- wurtzite GaN (space group P63mc): LDA volume 11.2 A^3/atom; vs measured: volume = 11.52 Å³/atom (diffraction)
- Co2IrSi6 (space group No. 71): PET-OMat-S (machine-learned potential) volume 13.8 A^3/atom
- cubic O3SrTi, -1% uniaxial deformation along [001]: HSE calculated E_g^dir 3.621 eV; vs measured: unstrained O3SrTi (cubic perovskite, Pm-3m): smallest direct gap = 3.75 eV (Γ-Γ)
- CGe2Si3 (space group No. 8): GGA-PBEsol lattice parameter a 15.86 Å, b 3.623 Å, unit-cell parameter c 7.361 Å, crystallographic density D_x 3.908 g cm⁻³, ⟨d_NN⟩ 2.110 Å, interaxial angle β in the conventional cell 103.9 °